Computed values

We ran DFT (PBE) on Ga7AlP2As6 (#146) and found that its volume is 21 Å³ per atom.

When HfMoN2 (#187) (+1.5% (11-20) biaxial strain) is calculated with optB88-vdW, the volume is 11 Å³ per atom.

When TiCo6Ge3Si3 (#156) is calculated with MACE-MPA-0 (machine-learned potential), the volume is 13 Å³ per atom.

We ran SevenNet-0 (machine-learned potential) on Ga2Al2SnO8 (#12) (-1% (001) biaxial strain) and found that its volume is 11 Å³ per atom.

When zinc-blende HgTe (+0.8% [001] uniaxial strain) is calculated with Stillinger-Weber (force field), the volume is 34 Å³ per atom. In the lab, unstrained HgTe (F-43m) shows a volume of 34.01 Å³/atom (diffraction).

We ran PET-OMat-S (machine-learned potential) on InGa4As5 (R3m) and found that its volume is 25 Å³ per atom.

When PbHfTa2Se8 (Cm) is calculated with DFT (PBE), the volume is 30 Å³ per atom.

We ran vdW-DF on BiCuSeO (#129) and found that its volume is 19 Å³ per atom.

When Zn5S4Se (#44) is calculated with r2SCAN meta-GGA, the volume is 20 Å³ per atom.

When InAl2Sb3 (#119) is calculated with r2SCAN meta-GGA, the volume is 31 Å³ per atom.

We ran MACE-MPA-0 (machine-learned potential) on CoCu (P-6m2) and found that its volume is 11 Å³ per atom.

We ran DFT-LDA on Ta2Nb2CN3 (#8) and found that its volume is 13 Å³ per atom.

When 4H-Si is calculated with TPSS, the volume is 20 Å³ per atom. Measurements on Si (Fd-3m) find a volume of 20.02 Å³/atom (298 K, diffraction).

We ran GFN1-xTB (tight binding) on In3P2As (#156) and found that its volume is 27 Å³ per atom.

We ran DFT-LDA on ReSeTe (P-3m1) (remark: doubtful: it relaxed to a cell whose proportions differ from the given one's by over 8%) and found that its volume is 21 Å³ per atom.

We ran DFT (PBEsol) on Fe2SeTe (#187) (+3% [1-100] uniaxial strain) and found that its volume is 16 Å³ per atom.

We ran PET-OMat-S (machine-learned potential) on Y2GeSnO7 (#8) (-0.75% (010) biaxial strain) and found that its volume is 15 Å³ per atom.

We ran MACE-MPA-0 (machine-learned potential) on face-centered cubic Au and found that its volume is 18 Å³ per atom. In the lab, Au (Fm-3m) shows a volume of 16.96 Å³/atom (diffraction).

When NaNbO3 (#38) (-3% [010] uniaxial strain) is calculated with DFT (PBE), the volume is 13 Å³ per atom. Experiment gives unstrained NaNbO3 (Pbcm) a volume of 11.88 Å³/atom (diffraction).

When zinc-blende CdTe (-1% [111] uniaxial strain) is calculated with bond-order (force field), the volume is 34 Å³ per atom. Experiment gives unstrained CdTe (F-43m) a volume of 34.01 Å³/atom (diffraction).

We ran DFT (PBEsol) on NiCu3Al4 (Pmmm) and found that its volume is 13 Å³ per atom.

When VSnSe4 (#164) (-1.2% (0001) biaxial strain) is calculated with PBE+D3(BJ), the volume is 22 Å³ per atom.

When Ti2Fe4SnC (#123) (pressurized to 12 GPa) is calculated with DFT (PBEsol), the volume is 11 Å³ per atom.

When CoNi3Ge4 (#146) is calculated with MACE-MPA-0 (machine-learned potential), the volume is 13 Å³ per atom.

When CuAu-ordered AlInAs2 (P-4m2) (+2.4% biaxial strain in the (001) plane) is calculated with DFT (PBE), the volume is 27 Å³ per atom.

When H2ZrMoO6 (#148) is calculated with r2SCAN meta-GGA, the volume is 9 Å³ per atom.

We ran rigid-ion Morse (force field) on Zn2SnGeO6 (#146) (-1% (0001) biaxial strain) and found that its volume is 10 Å³ per atom.

We ran PBE+D3(BJ) on MoSnS3Se (#156) and found that its volume is 20 Å³ per atom.

When GeBi2Sb2Se7 (P3m1) is calculated with rVV10, the volume is 28 Å³ per atom.

When GaB5N3P3 (#38) is calculated with PBE+D3(BJ), the volume is 13 Å³ per atom.

When BaPbSn2O6 (#123) (-0.8% (001) biaxial strain) is calculated with SevenNet-0 (machine-learned potential), the volume is 14 Å³ per atom.

We ran r²SCAN+rVV10 on ReAg2Cl6 (#148) (remark: not the ground state) and found that its volume is 23 Å³ per atom. In experiments on ReAg2Cl6 (R-3), the volume is 23.19 Å³/atom (293 K, diffraction).